First-principles data

According to PET-MAD-S 1.6+D3(BJ) (machine-learned potential), delafossite AgAlO2 (R-3m, #166) (-1.6% biaxial strain in the (0001) plane) has a ΔE vs. the undeformed cell of 7.193 meV/atom and an avg. in-plane stress (+ = tension) of -6.926 GPa. According to rVV10, BSeCl (Amm2, #38) (+2% uniaxial strain along [010]) has a lowest q = 0 optical phonon frequency ν_opt (minus sign if imaginary) of 62.66 cm^-1. According to r2SCAN meta-GGA, LaCuAlGa2 (Fmm2, #42) has a calculated bandgap of 0.00 eV. At the r2SCAN meta-GGA level, Ag3Te2 (P-3m1, #164) shows a ρλ along the c-axis of 28.06 10⁻¹⁶ Ω m². At the HSE06 hybrid DFT level, Au2InGaTe4 (I-42m, #121) shows a volume per atom of 31.6 Å^3/atom. According to DFT (PBEsol), Nb3Fe (Fm-3m, #225) (on the lattice of Nb3Ru) (remark: without LO-TO splitting) has an ω_max(Γ) of 221 cm^-1. At the DFT (PBEsol) level, CuSnSbTe (R3m, #160) shows a volume per atom of 29.3 Å^3/atom. At the r2SCAN meta-GGA level, In4LaCd (P4/mmm, #123) shows a lowest q = 0 optical phonon frequency ν_opt (minus sign if imaginary) of 39.34 cm^-1. At the HISS level, Sr2SbAs5 (Cm) shows a CBM effective mass of 0.30 m0. At the GLLB-SC level, SrBeAsH (P3m1, #156) shows a CBM effective mass of 0.54 m0. According to vdW-DF3-opt2, K2NaSc3Se6 (Cm) (remark: doubtful: it includes the strain energy of another functional's geometry) has a formation energy per atom of -1.68 eV per atom. According to HSE06+BSE, Mg2SnO4 (Pbam, #55) has a real part of the complex refractive index at 589 nm with excitonic effects of 1.894. According to r2SCAN+D3(BJ), AgAlSe2 (P3m1, #156) has a volume per atom of 21.0 Å^3/atom. When AgAlSe2 (I-42d) is measured, the volume is 23.83 Å³/atom (diffraction). At the MS-B86bl level, Y3CuAl3Sn2 (P-62m, #189) shows a volume per atom of 21.9 Å^3/atom. According to DFT-LDA, AuPd2Sn (I-4m2, #119) has a DOS within ~0.2 eV of EF of 0.393 states/eV per atom and an average vF of 7.510 10⁵ m/s. According to DFT-LDA, MgGeAs2 (I-42d, #122) (at 1.5 GPa) has a calculated direct band gap of 0.862 eV. At the HSE06 hybrid DFT level, Sn3Te2I2 (C2/m, #12) shows a calculated bandgap of 0.97 eV. According to DFT-LDA, BaZn2GeGa (I4mm) has a volume per atom of 20.3 Å^3/atom. According to DFT (PBEsol), BaYCu2Ge2 (P-3m1) has an ab-plane ρ × λ of 21.80 10⁻¹⁶ Ω m², a ρλ along the c-axis of 29.77 10⁻¹⁶ Ω m², a Poisson's ratio νH in the Hill approximation of 0.249, a vL (polycrystal) of 4.394 km s⁻¹, a transverse elastic wave velocity in the polycrystal of 2.541 km s⁻¹ and a θD from elastic constants of 302.3 K. At the r2SCAN meta-GGA level, Lu2CN2O2 (P63/mmc, #194) shows a calculated bandgap of 4.27 eV. According to r2SCAN meta-GGA, BeZn2Te3 (P3m1, #156) (remark: without LO-TO splitting) has an ω_max(Γ) of 461 cm^-1. According to r2SCAN+D3(BJ), AgHS (Aem2, #39) (+1.5% biaxial strain in the (100) plane, other dimensions held) (remark: doubtful: it relaxed to a cell whose proportions differ from the given one's by over 8%; without LO-TO splitting) has an ω_max(Γ) of 2465 cm^-1. According to PET-MAD-S 1.6+D3(BJ) (machine-learned potential), Cd3Hg2Zn3S8 (P3m1, #156) (at 4.5 GPa) (remark: without LO-TO splitting) has an ω_max(Γ) of 369 cm^-1. At the DFT (PBEsol) level, Be2Cd2SeTe3 (Fmm2, #42) shows a lowest q = 0 optical phonon frequency ν_opt (minus sign if imaginary) of 60.60 cm^-1, a directionally averaged lattice thermal conductivity κL at 300 K of 6.999 W/mK, a direction-averaged lattice contribution to the thermal conductivity at 300 K with every element isotopically pure of 7.235 W/mK, a mean electronic dielectric constant ε∞ of 8.101 and a mean long-wavelength refractive index of 2.846.